| Formula | Space group | System | Theory | Remark | Result | lab value |
|---|---|---|---|---|---|---|
| COTe | R3m | - | optPBE-vdW | - | lowest q = 0 optical phonon frequency ν_opt (minus sign if imaginary) 73.21 cm-1 | - |
| AlB2N3 | I-4m2, no. 119 | ε_biax = +1% in the (001) plane, all other strains zero | HSE | - | calculated minimum direct energy gap 4.950 eV | - |
| IrPtCuAl | Pmmm, no. 47 | - | optB88-vdW | - | E_form -0.5 eV atom⁻¹ | - |
| zinc-blende Si0.5Ge0.5 | F-43m, no. 216 | ε_biax = +2.4% in the (110) plane, all other strains zero | HSE | - | calculated band gap 1.1 eV | Si0.5Ge0.5 (alloy, amorphous): optical gap = 1.45 eV (film, hydrogenated a-Si,Ge:H, about 50 at.% Ge, glow discharge, Tauc plot) |
| La2OTe2 | Ibam, no. 72 | - | r2SCAN+D3(BJ) | doubtful: it includes the strain energy of another functional's geometry | E_form -2.6 eV atom⁻¹ | - |
| CH2N4 | P1, no. 1 | - | vdW-DF3-opt1 | - | atomic volume 10 A^3/atom | - |
| Cd3ZnSTe3 | R3m, no. 160 | +3% isotropic strain within the (11-20) plane | HSE | - | εzz (z normal to the (11-20) plane) -2.265 % | - |
| Hf2AlC MAX phase | P63/mmc, no. 194 | - | HSE | - | elastic stiffness c33 275.8 GPa; elastic stiffness c44 112.1 GPa; Poisson's ratio from the Hill-averaged bulk and shear moduli 0.179; aggregate compressional wave velocity VP 5.516 km s⁻¹; transverse elastic wave velocity in the polycrystal 3.448 km s⁻¹; Debye temperature from elastic constants 443.2 K | - |
| AlBP2 | P3m1, no. 156 | at 1.5 gigapascals | GGA-PBEsol | without LO-TO splitting | ω_max(Γ) 702 cm-1 | - |
| K2YBiSeS3 | Pm, no. 6 | - | GGA-PBEsol | - | static k value 20 | - |
| GaAlSeS | P3m1 | -2% biaxial strain in the (0001) plane | GW (G0W0@r2SCAN) | - | calculated band gap 2.5 eV | - |
| Cs2PoCl6 | Fm-3m, no. 225 | - | r²SCAN | - | static k value 6 | - |
| NaCuHgSiS4 | I-4, no. 82 | - | GGA-PBEsol | - | E_form -0.6 eV atom⁻¹ | - |
| Rh2ZnAl | P4/mmm | - | LDA | - | density of states within about 0.2 eV of the Fermi energy 0.269 states/eV per atom; Fermi velocity averaged over the Fermi surface 7.392 10⁵ m/s | - |
| SrN3Cl | P21/m, no. 11 | - | N12 | - | atomic volume 17 A^3/atom | - |
| Ga7PSb6 | I-4m2, no. 119 | - | PET-OMAD-S (machine-learned potential) | - | E_form -0.1 eV atom⁻¹ | - |
| hexagonal K3Sb | - | - | LDA | - | atomic volume 39 A^3/atom | volume = 42.02 Å³/atom (diffraction) |
| Ba3As6N8O6 | P-3, no. 147 | - | HSE | - | calculated band gap 4.6 eV | - |
| ordered HgS0.75Te0.25 | Amm2, no. 38 | - | r2SCAN+D3(BJ)+SOC | - | E_form -0.2 eV atom⁻¹ | - |
| MgTiCu4 | F-43m, no. 216 | - | GGA-PBEsol | - | density of states within about 0.2 eV of the Fermi energy 0.569 states/eV per atom; Voigt–Reuss–Hill shear modulus 63.54 GPa; E_VRH 164.3 GPa; elastic stiffness c11 198.0 GPa; elastic stiffness c12 99.09 GPa; elastic stiffness c44 75.15 GPa | - |
| CuIn2AsTe2 | I-4m2, no. 119 | - | B3PW91 | - | calculated band gap 0.8 eV | - |
| Al4P3As | P-4m2 | +2% biaxial strain in the (001) plane, other dimensions held | HSE | without LO-TO splitting | ω_max(Γ) 452 cm-1 | - |
| V3Ni | Pm-3n, no. 223 | - | r²SCAN | - | electrical resistivity at 300 K 105 micro-ohm cm | - |
| MgCdS2 | P4/mmm | - | SevenNet-0 (machine-learned potential) | - | E_form -0.9 eV atom⁻¹ | - |